Computed values

beta-pyrochlore KOs₂O₆ by B3LYP → volume 14.6 Å³ per atom [experiment: volume = 14.25 Å³/atom (diffraction)]
rock-salt RbBr in Fm-3m by vdW-DF3-opt2 → volume 39.9 Å³ per atom [experiment: volume = 40.65 Å³/atom (diffraction)]
rock-salt lead(II) telluride in #225 by PBE+D3 → energy of formation -0.38 eV per atom [experiment: formation enthalpy = -70.7 kJ/mol (298 K)]
inverse spinel copper(II) ferrite in #74 by r²SCANh → calculated least direct gap 1.90 eV